Crystal; Space group; Case; expt.; Theory; Remark; Result
K2LaC6S2; P-3m1; -; -; r2SCAN; -; average volume per atom 18 Å³ per atom
triclinic MgCd7Te16; P-1; -; -; r2SCAN; -; formation energy from the elements -0.4 eV per atom
hexagonal OsB2; -; -; OsB2 (orthorhombic, Pmmn): resistivity 36 μΩ cm (ceramic, 300 K, four-probe ac resistivity); r2SCAN; -; intrinsic resistivity at 300 K 47 μΩ cm
tetragonal MgHg2ZnTe4; I-42m; temperature: 300; -; r²SCAN+rVV10; -; c-axis phonon thermal conductivity κ_ph at room temperature (Boltzmann transport equation, r²SCAN meta-GGA) 0.71 W/(m K)
tetragonal BaTa4O6; P4/mmm; spin-orbit: if heavy; -; Ziman's formula (on r²SCAN's electron-phonon coupling, with PBEsol's spin-orbit correction); -; relative increase in electron-phonon resistivity with temperature at room temperature in r²SCAN (spin-orbit correction included, if any) 0.415 % per K
monoclinic KNa2AgAu2Se3; C2/m; -; -; r²SCANh; -; "calculated min. direct gap 2.91 eV; calculated electronic band gap E_g with SOC included 2.82 eV; density 5.34 g/cm3; energy above the convex hull of competing phases 46 meV/atom"
MgSi(BO3)F3; R3; -; -; HSE06; -; calculated min. direct gap 8.94 eV
trigonal Ti4Sn5O18; P321; -; -; TASK; -; calculated TASK band gap indirectness (E_dir − E_g) 0.05 eV
rhombohedral As2Te2S; R-3m; -; -; HSE06+D3; -; calculated energy band gap 0.8 eV
hexagonal W5MoTe12; P-62m; temperature: 300; -; Boltzmann equation in r²SCAN+rVV10; relaxed again to a c axis 6% shorter than its try's; "mean κ_lat at room temperature obtained by solving the phonon Boltzmann equation with r2SCAN force constants 16.57 W/(m K); minimum principal component of κ_ph(300 K) from the BTE at the r²SCAN level 2.12 W/(m K); κ_L anisotropy (max/min) at room temperature from the r²SCAN phonon BTE 11.23; mean relative spectral width of the phonon modes at room temperature from Boltzmann transport theory at the r²SCAN level 0.34 %"
rhombohedral Be2AlCN; R3m; -; -; r2SCAN; -; K_0 201 GPa
monoclinic K3TeSeSCl(100) surface; Pm; -; -; r²SCAN+rVV10; may be polar; E_surf 0.3 J/m2